Simulation summary

Calculations on YSI (#59) with r2SCAN+rVV10 yield a computed energy band gap of 2.95 eV. With LDA, we obtain for HfSnS4 (P-3m1) (2 + 2 superlattice) a computed energy band gap of 0.92 eV. Calculations on GaN (#36) with PET-OMAD-S (machine-learned potential) yield a bulk modulus K of 182 GPa. Experiment gives GaN (wurtzite, P63mc) a bulk modulus of 210 GPa (Brillouin scattering). Calculations on NaInSe2 (#164) with mBEEF yield an average volume per atom of 24.2 Å³ per atom. Experiment gives NaInSe2 (R-3m) a volume of 23.79 Å³/atom (diffraction). Calculations on chalcopyrite AgAlS2 (#122) with DD-PBE0 yield a computed energy band gap of 3.40 eV. As measured, it has a band gap of 3.13 eV (single crystal, room-temperature gap). Calculations on La2Zn2AlGa (#8) with PET-MAD-S 1.6 (machine-learned potential) yield an average volume per atom of 22.9 Å³ per atom. Calculations on SrCaBiI (#160) with WC yield a computed energy band gap of 0.98 eV. With r2SCAN, we obtain for Pb2CuAuO4 (#123) a mass per unit volume of 9.987 g cm⁻³, an average nearest-neighbor distance of 2.103 angstrom, a length of lattice vector a of 3.738 angstrom, a unit cell dimension c of 8.794 angstrom and an average distance from the Pb site to its 8 nearest neighbors of 2.670 angstrom. Calculations on BaGeF4 (#38) with HSE06 (remark: doubtful: it includes the strain energy of another functional's geometry) yield an enthalpy of formation of -3.04 eV per atom. Calculations on Ti2WZn (#225) with vdW-DF2 (remark: without LO-TO splitting) yield a top zone-centre optical mode of 222 1/cm. With r2SCAN, we obtain for TiTaNiAu (#99) an average volume per atom of 15.4 Å³ per atom. With PET-OMat-S (machine-learned potential), we obtain for Ba3La3AlGa2Si3 (#5) a bulk modulus K of 31 GPa. With GFN1-xTB (tight binding), we obtain for TiWS3Se (P3m1) (remark: doubtful: it relaxed to a cell whose proportions differ from the given one's by over 8%; without LO-TO splitting) a top zone-centre optical mode of 408 1/cm. With r2SCAN+D3(BJ), we obtain for dehydroxylated pyrophyllite (Al2Si4O11) (P-1) (+2.25% biaxial strain in the (001) plane, other dimensions held) a strain energy of 13.17 meV per atom and an avg. in-plane stress (+ = tension) of 7.500 GPa. Calculations on Mn2AlSi (#107) with OFR2 yield an average volume per atom of 12.7 Å³ per atom. Calculations on MgSn5 (#189) with r2SCAN yield an enthalpy of formation of 0.16 eV per atom.